PBEsol run on Co2PdNi (Pmmm), (110) surface, 8.3 Å film finished: mean distance to the nearest neighbour = 2.409 Å, distance between the film's outermost nuclei = 6.408 Å, shortest distance between two atoms = 2.307 Å
SevenNet-0+D3(BJ) (machine-learned potential) run on AgReO4 (I41/a), (001) surface, 11.6 Å film finished: surface energy = 0.39 J/m²
PBE run on Al₂NP (R-3m), neutral missing nitrogen atom, 28-atom cell finished: density of states within about 0.4 eV of the Fermi level = 0.320 states/eV per atom
PBE run on alpha-elemental iron (001), 4.2 Å film finished: density of states within about 0.2 eV of the Fermi level = 1.171 states/eV per atom, spin polarisation near the Fermi level = -70.86 %, largest spin moment on one atom = 3.070 μB
PBE run on LiC (Immm), neutral missing lithium atom, 32-atom cell finished: net spin moment of the cell = 0.999 μB, largest spin moment on one atom = 0.080 μB
PBE0@PBE run on monoclinic ZrO2 (P21/c), (001) surface, 8.0 Å film finished: ionization energy = 8.75 eV
PBEsol run on Pt₃Au (001) (C2/c), 6.9 Å film finished: work function = 5.84 eV
PBEsol run on Hf₈C₅ (R-3m), neutral missing carbon atom (site 3 of 3), 26-atom cell, C-rich finished: formation energy = 2.22 eV
r2SCAN run on CaF2-type nickel disilicide (111), 6.3 Å film finished: work function = 4.63 eV; vs experimental value: NiSi2 (Fm-3m): work function 5.03 eV
HSEsol run on CuPt-ordered In₀.₅Ga₀.₅Sb (11-20), 9.1 Å film finished: electron affinity = 3.85 eV
PET-MAD-S 1.6 (machine-learned potential) run on Zn5S4Se (Imm2), (100) surface, 5.7 Å film finished: surface energy = 0.55 J/m²
r2SCAN run on Ta₃CN₂ (010) (Amm2), 18.4 Å film finished: computed band gap = 0.00 eV
MACE-MPA-0 (machine-learned potential) run on ordered Zr₀.₅Ti₀.₅O₂ (Pmc2₁), neutral titanium-on-zirconium antisite defect, 24-atom cell, from the pure elements (remark: doubtful) finished: formation energy = 0.57 eV
r2SCAN run on YbSi (Cmcm), neutral missing ytterbium atom, 32-atom cell finished: mean outward shift of the defect site's first shell of neighbours = -0.018 Å, largest shift of a host atom = 0.102 Å
PBE run on BP (boron monophosphide), (10-10) film, about 8 Å thick finished: ionization energy = 5.18 eV
SCC-DFTB+LJ (tight binding) run on graphite (C) (P63/mmc), neutral C vacancy (site 1 of 2), 48-atom cell (remark: doubtful: the moment doesn't fit the electron count, so bands are partly filled on this k-mesh) finished: computed gap between filled and empty levels = 0.000 eV
PBE run on Zr₂OsCu (P4/mmm) (remark: without LO-TO splitting) finished: highest zone-center phonon = 239 cm⁻¹
PET-OMat-S (machine-learned potential) run on Ga3AlPSb3 (Cm) finished: formation energy = -0.19 eV per atom
LDA run on PdNiSi₂ (001) (P2₁/m), 11.7 Å film finished: work function = 4.77 eV
r²SCAN+D4 run on CuTe, Sb substituting for Te in a sheet, 1 in 16 finished: work function = 4.70 eV
SCAN run on β-TaNO (001) (P2₁/c), 10.1 Å film (remark: doubtful: it includes the strain energy of another functional's geometry) finished: surface energy = 1.76 J/m²
HSEsol run on ordered In₀.₅Ga₀.₅S₀.₅Se₀.₅ (P-3m1) finished: computed smallest direct gap = 1.385 eV
r²SCAN+rVV10 run on SiC (carborundum) (P-6m2) finished: volume = 14.0 Å³ per atom; vs experimental value: SiC (R3m): volume 10.33 Å³/atom (diffraction)
revPBE run on ordered YCI₀.₅Br₀.₅, sheet (remark: doubtful: it includes the strain energy of another functional's geometry) finished: energy of mixing from YCBr and YCI as such sheets = 0.013 meV/atom